Q: What does GGA-PBEsol give for rhombohedral palladium selenide (Pd$_{3}$Se$_{2}$) in #155?
A: The volume is 18.3 Å³/atom.

Q: What does r2SCAN meta-GGA give for hexagonal ZrAgSn intermetallic in #189?
A: The volume is 20.7 Å³/atom.

Task: estimate the HSE06 hybrid DFT result for cubic zirconium dioxide in #225.
Answer: volume 10.9 Å³/atom
When ZrO2 (Fm-3m) is measured, the volume is 11.34 Å³/atom (diffraction).

Task: estimate the GGA-PBEsol result for tetragonal TaRhCoCd intermetallic in #119.
Answer: volume 14.7 Å³/atom

Q: What does EAM (force field) give for tetragonal TiNiCo$_{2}$ intermetallic in #123 (at p = 5 GPa)?
A: The volume is 12.1 Å³/atom.

Task: estimate the mBEEF result for rhombohedral lanthanum palladium copper oxide (La$_{2}$PdCuO$_{6}$) in #148.
Answer: volume 12.3 Å³/atom

Task: estimate the GGA-PBEsol result for orthorhombic bismuth niobium oxide (Bi$_{3}$NbO$_{7}$) in #20 (biaxially strained by +1.6% in the (010) plane).
Answer: volume 15.0 Å³/atom

Task: estimate the PET-OMat-S (machine-learned potential) result for Pt3Ir2Co5 in P3m1 (+0.75% biaxial strain in the (0001) plane).
Answer: volume 13.5 Å³/atom

Q: What does DFT-LDA give for hexagonal magnesium nitride in #194?
A: The volume is 12.4 Å³/atom.

Task: estimate the DFT-LDA result for tetragonal Co$_{4}$Ga intermetallic in #87 (biaxially strained by -2.4% in the (001) plane).
Answer: volume 10.2 Å³/atom

Task: estimate the r2SCAN meta-GGA result for cubic TiPdPb intermetallic in #216.
Answer: volume 20.6 Å³/atom

Task: estimate the GGA-PBEsol result for Y6In3O2 in I4/mmm (+2.4% biaxial strain in the (001) plane).
Answer: volume 24.5 Å³/atom

Q: What does MS0 give for MAX-phase GaMo$_{2}$C?
A: The volume is 13.1 Å³/atom.

Task: estimate the rev-vdW-DF2 result for orthorhombic PtNO$_{2}$F$_{6}$ in #65.
Answer: volume 12.9 Å³/atom

Task: estimate the r2SCAN meta-GGA result for cubic ThPb intermetallic in #221.
Answer: volume 30.4 Å³/atom
Experiment gives ThPb (I41/amd) a volume of 29.15 Å³/atom (diffraction).

Task: estimate the SevenNet-0 (machine-learned potential) result for monoclinic Lu$_{2}$OS$_{2}$ in #14.
Answer: volume 18.2 Å³/atom